Simulation summary

Calculations on orthorhombic MnInMoO4 (manganese indium molybdenum oxide) [Imma] with r2SCAN+U yield a highest magnetic moment on any atom of 4.20 Bohr magnetons, a μ0M of 0.00 T and an energy change from FM to the most stable non-FM ordering of -69 meV per magnetic atom. With HSE06 hybrid DFT, we obtain for NiMo2O6 [P42/mnm] a theoretical minimum direct energy gap of 2.22 eV and a volumetric mass density of 6.02 g/cm^3. Calculations on triclinic NaNiMn12Fe3W6O36 [P1] with r2SCAN+U yield a volumetric mass density of 6.37 g/cm^3 and an energy relative to competing phases of 41 meV/atom. With r2SCAN meta-GGA, we obtain for Mn2CoB2 [P4/mbm] a net spin moment of 1.39 Bohr magnetons per atom. With r2SCAN meta-GGA, we obtain for PtAgC [P-3m1] a net spin moment of 0.00 Bohr magnetons per atom. Calculations on tetragonal Cr3Mn2 intermetallic [I4/mmm] with r2SCAN+rVV10 yield an atomic volume of 13.7 A^3/atom. With r2SCAN meta-GGA, we obtain for orthorhombic LiVMo2N4 (lithium vanadium molybdenum nitride) [Pnnm] an atomic volume of 9.3 A^3/atom. With r2SCAN meta-GGA, we obtain for Ba3ScPtBi4 [C2/m] (no spin) a theoretical bandgap energy of 0.00 eV. With DFT (PBEsol), we obtain for alpha-quartz SiO2 an atomic volume of 12.8 A^3/atom. Experiment gives it a volume of 12.54 Å³/atom (diffraction). Calculations on Ca2Mg2Cd2NiO7 [R-3m] with HSE06 hybrid DFT yield a theoretical minimum direct energy gap of 2.64 eV. With r2SCAN meta-GGA, we obtain for BiFeO4 [I41md] a maximum altermagnetic splitting ΔE_max of 0.80 eV, an avg. altermagnetic splitting ΔE_avg of 0.161 eV and an energy of the lowest non-altermagnetic order relative to the lowest altermagnetic order of 26.6 meV per magnetic atom. With OFR2, we obtain for FeSi2 [P4/mmm] a theoretical bandgap energy of 0.00 eV. As measured, FeSi2 (β, Cmce) has a band gap of 0.83 eV (single crystal, indirect, p-type, extrapolated to 0 K, exciton binding energy of 12.6 meV assumed, optical absorption). Calculations on monoclinic Ba3Y2P4 (barium yttrium phosphide) [P21/m] with r2SCAN meta-GGA yield a volumetric mass density of 4.38 g/cm^3, an energy relative to competing phases of 81 meV/atom, an atomisation energy per atom of 4.54 eV/atom and a density of states at the Fermi level of 0.06 per eV per atom. Calculations on V2O5 [Cm] with HSE06 hybrid DFT yield a theoretical minimum direct energy gap of 1.46 eV. In experiments on V2O5 (Pmmn), the smallest direct gap is 2.3 eV (powder, diffuse reflectance). With r2SCAN meta-GGA, we obtain for tetragonal TiV2Ge (titanium vanadium germanide) [P42/mmc] a net spin moment of 0.00 Bohr magnetons per atom. With r2SCAN meta-GGA, we obtain for orthorhombic Ti3MoN5 (titanium molybdenum nitride) [Cmc21] an atomic volume of 10.2 A^3/atom.